DFT results

## zinc-blende GaSb (F-43m, cubic), lithium-on-gallium substitution, 1/16 substitution
hybrid DFT (HSE06) results
theoretical widest gap near the Fermi level: 0.779 eV
theoretical gap between filled and empty levels: 0.000 eV
expt.: undoped GaSb (sphalerite, F-43m): band gap 0.7 eV

## ordered Sn0.125Ge0.875 (P-4m2, tetragonal), aluminum-on-tin substitution, 1/4 substitution
hybrid DFT (HSE06) results
theoretical widest gap near the Fermi level: 0.338 eV
theoretical gap between filled and empty levels: 0.000 eV
expt.: Sn0.125Ge0.875 (alloy, Fd-3m): band gap 0.44 eV (film, 295 K, micro-photoluminescence peak of the direct band-edge emission)

## ScZnGaO4 (R3m), P substituting for O (next to 3 Sc and 1 Zn), 1 in 16
B3LYP results
theoretical widest gap near the Fermi level: 1.214 eV
theoretical gap between filled and empty levels: 0.000 eV
net spin moment of the cell: 1 μB
largest spin moment on one atom: 0.359 μB

## TaNbO5 (Cc), Re substituting for Ta, 1 in 4
hybrid DFT (HSE06) results
theoretical widest gap near the Fermi level: 1.564 eV
theoretical gap between filled and empty levels: 1.564 eV
net spin moment of the cell: 2 μB

## CuO3Si (Pmma, orthorhombic), calcium-on-copper substitution, 1/8 substitution
M06-2X results
remark: not the ground state; doubtful
theoretical widest gap near the Fermi level: 7.987 eV
theoretical gap between filled and empty levels: 7.987 eV
net spin moment of the cell: 5 μB
largest spin moment on one atom: 0.849 μB
expt.: undoped CuO3Si (dehydrated dioptase, R-3): band gap 3.52 eV (powder, 300 K, UV-VIS reflectance)

## AlIn3P2Sb2 (Cmm2, orthorhombic), neutral native phosphorus interstitial, 32-atom simulation cell
DD-r²SCANH results
theoretical widest gap near the Fermi level: 0.636 eV
theoretical gap between filled and empty levels: 0.636 eV
net spin moment of the cell: 1 μB
largest spin moment on one atom: 0.193 μB

## Ge3N8SiZr2 (Imm2, orthorhombic), neutral nitrogen vacancy (next to 3 Ge), 28-atom simulation cell
vdW-DF3-opt2 results
theoretical widest gap near the Fermi level: 0.533 eV
theoretical gap between filled and empty levels: 0.000 eV

## MoO6Sc3 (R-3, rhombohedral), hafnium-on-scandium substitution, 1/12 substitution
r²SCAN+D3(BJ)-ATM results
theoretical widest gap near the Fermi level: 0.766 eV
theoretical gap between filled and empty levels: 0.766 eV

## tetragonal LaVO4 (I41/amd)
hybrid DFT (HSE06) results
theoretical widest gap near the Fermi level: 4.547 eV
theoretical gap between filled and empty levels: 4.547 eV
expt.: LaVO4 (monoclinic monazite, P21/c): band gap 3.4 eV (powder, 300 K, diffuse reflectance)

## AlAs2Ga7P6 (Cmm2, orthorhombic), tellurium-on-arsenic substitution, 1/4 substitution
AK13 results
theoretical widest gap near the Fermi level: 2.252 eV
theoretical gap between filled and empty levels: 0.000 eV

## BaMnO6Pt (P312, trigonal)
hybrid DFT (HSE06) results
theoretical widest gap near the Fermi level: 1.031 eV
theoretical gap between filled and empty levels: 1.031 eV
largest spin moment on one atom: 2.668 μB

## spinel Cu2GeO4
DFT (r2SCAN) results
remark: not the ground state
theoretical widest gap near the Fermi level: 0.741 eV
theoretical gap between filled and empty levels: 0.741 eV

## Se2Te4W3 (P3m1, trigonal)
rVV10 results
theoretical widest gap near the Fermi level: 0.379 eV
theoretical gap between filled and empty levels: 0.379 eV

## GeSb2Te4 (R3m, rhombohedral), magnesium-on-germanium substitution, 1/4 substitution
HISS results
theoretical widest gap near the Fermi level: 0.466 eV
theoretical gap between filled and empty levels: 0.466 eV

## WMo3Se6Te2 (Cm), As substituting for Se (site 1 of 3), 1 in 12
r²SCAN+rVV10 results
theoretical widest gap near the Fermi level: 0.578 eV
theoretical gap between filled and empty levels: 0.000 eV

## B20 GeRu
LC-ωPBE results
theoretical widest gap near the Fermi level: 4.803 eV
theoretical gap between filled and empty levels: 4.803 eV
expt.: band gap 0.15 eV (B20 cubic, ceramic, electrical resistivity)

## CdHg2Te6Zn3 (Pm, monoclinic), neutral cadmium antisite on the mercury site (site 1 of 2), 24-atom simulation cell
hybrid DFT (HSE06) results
theoretical widest gap near the Fermi level: 1.256 eV
theoretical gap between filled and empty levels: 1.256 eV

## Bi2Ni4Sb2Zr3 (Fmm2, orthorhombic)
SOGGA11 results
theoretical widest gap near the Fermi level: 0.441 eV
theoretical gap between filled and empty levels: 0.441 eV

## AsInSeZn (R3m, rhombohedral)
r²SCANh results
theoretical widest gap near the Fermi level: 1.087 eV
theoretical gap between filled and empty levels: 1.087 eV

## BiLa2O5 (C2, monoclinic), sulfur-on-oxygen substitution (site 2 of 5), 1/20 substitution
hybrid DFT (HSE06) results
theoretical widest gap near the Fermi level: 1.662 eV
theoretical gap between filled and empty levels: 1.662 eV

## In3Al3As4Sb2 (P2), Mg substituting for In (next to 2 As and 2 Sb), 1 in 6
hybrid DFT (HSE06) results
remark: doubtful
theoretical widest gap near the Fermi level: 0.901 eV

## Cs5CuO2Te (P4/mmm, tetragonal), neutral oxygen vacancy, 36-atom simulation cell
hybrid DFT (HSE06) results
theoretical widest gap near the Fermi level: 1.112 eV
theoretical gap between filled and empty levels: 0.843 eV

## AuBr4Cl2CuRb2 (I4/mmm, tetragonal), selenium-on-bromine substitution, 1/12 substitution
hybrid DFT (HSE06) results
remark: doubtful
theoretical widest gap near the Fermi level: 1.656 eV

## Ag2GeK2Se4 (Fddd, orthorhombic)
DD-r²SCANH results
theoretical widest gap near the Fermi level: 2.379 eV
theoretical gap between filled and empty levels: 2.379 eV
expt.: Ag2GeK2Se4 (orthorhombic): band gap 2.0 eV